Calculated properties

formula	symmetry	case	theory	remark	result	observed
Ta2WCo	Fm-3m	-	rSCAN	-	near-Fermi-level density of states (DOS, window half-width ≈ 0.2 eV) 0.507 states/eV per atom; average Fermi velocity 4.186 10⁵ m/s; degree of spin polarisation around E_F 58.42 %; maximum local spin moment 1.434 μ_B	-
Au2BrI	P-421m	at 2 GPa	HSE06+D3(BJ)	-	volume per atom 26.8 Å3/atom	-
Pb2Se3S	R-3m	-	PBEsol	-	ΔH_f 0.00 eV atom⁻¹	-
Zn4Au4AgMgBa2	C2/m	-	PBEsol	-	bulk modulus B 66 GPa	-
AlGaB2N4	R3m	+0.5% biaxial strain in the (0001) plane	r2SCAN	-	unit cell dimension a 2.882 Å; c-axis length 28.26 Å; density 4.274 g/cm^3; mean nearest-neighbour (NN) spacing 1.665 Å; shortest Ga nearest-neighbour distance 1.864 Å; distance from gallium to the furthest atom in its first coordination sphere 1.933 Å	-
CuCrNb2	Fm-3m	-	r2SCAN	doubtful	average Fermi velocity 3.479 10⁵ m/s	-
In3S	R-3m	on the lattice of In3Se	r2SCAN	-	mean nearest-neighbour (NN) spacing 2.941 Å; mean distance between the sulfur site and the 6 closest atoms 2.865 Å	-
wurtzite-derived Mg2SbN3	Cmc21	-1.6% uniaxial strain along [001]	PBEsol	-	volume per atom 13.5 Å3/atom	-
BiScS3	R3c	+0.8% uniaxial strain along [1-100]	r2SCAN	-	lowest optical-branch frequency at the BZ center (negative for an imaginary mode) 48.37 cm⁻¹	-
GaTa2Ge	R3m	-	AM05	-	near-Fermi-level density of states (DOS, window half-width ≈ 0.2 eV) 0.598 states/eV per atom; average Fermi velocity 5.088 10⁵ m/s	-
TaHf2Se3Te3	P3m1	-3% biaxial strain in the (0001) plane	HSE06+D3(BJ)	-	volume per atom 23.3 Å3/atom	-
KCsPF6	P3m1	-	PBEsol	-	bulk modulus B 12 GPa	-
CsNbCl6	R-3m	-	PBEsol	-	ΔH_f -1.56 eV atom⁻¹	-
Mg2Au2Y	I4/mmm	-	PBEsol	-	room-temperature resistivity 13.9 μΩ-cm	-
InPtTi2	P4/mmm	-	PBEsol	-	bulk modulus B 156 GPa	-
CoTa4Si	I422	-	PET-OMat-S (machine-learned potential)	-	volume per atom 15.9 Å3/atom	-
PtCu2Ag	I-4m2	-	HSE06	-	near-Fermi-level density of states (DOS, window half-width ≈ 0.2 eV) 0.256 states/eV per atom	-
Sn3PdCa2	Cm	-	PBEsol	without LO-TO splitting	highest Γ-point phonon frequency 188 cm⁻¹	-
Zr3PdAl3Si2	P-62m	-	LDA	-	volume per atom 16.4 Å3/atom	-
TaHf3N3	R3m	on the lattice of Hf3ZrN3	HSEsol	-	near-Fermi-level density of states (DOS, window half-width ≈ 0.2 eV) 0.256 states/eV per atom	-
ZnHgCd2Te4	Pm	-	PBEsol	-	reciprocal of the direction-averaged inverse hole effective mass 0.094 mₑ; G_Hill 15.43 GPa; E_VRH 41.35 GPa; frequency of the highest optical mode at Γ in the computed cell 172.7 cm⁻¹; mixing energy relative to Cd3ZnTe4 and Hg3ZnTe4 in the Pm structure 2.145 meV/atom; polycrystalline Poisson's ratio ν (Hill average) 0.339	-
rutile stannic oxide	P42/mnm	+1.6% uniaxial strain along [110]	BEEF-vdW	-	volume per atom 12.9 Å3/atom	unstrained SnO2 (P42/mnm): volume 11.92 Å³/atom (diffraction)
AgMgAs	P4/nmm	-	r2SCAN	-	density 6.045 g/cm^3; mean nearest-neighbour (NN) spacing 2.712 Å; unit cell dimension a 4.055 Å; c-axis length 6.921 Å; mean distance between the arsenic site and the 9 closest atoms 2.828 Å	-
Al2NP	P3m1	-0.5% biaxial strain in the (0001) plane	r2SCAN	-	E(ε) − E(0) 0.588 meV/atom; mean in-plane normal stress in the tension-positive convention -1.200 GPa	-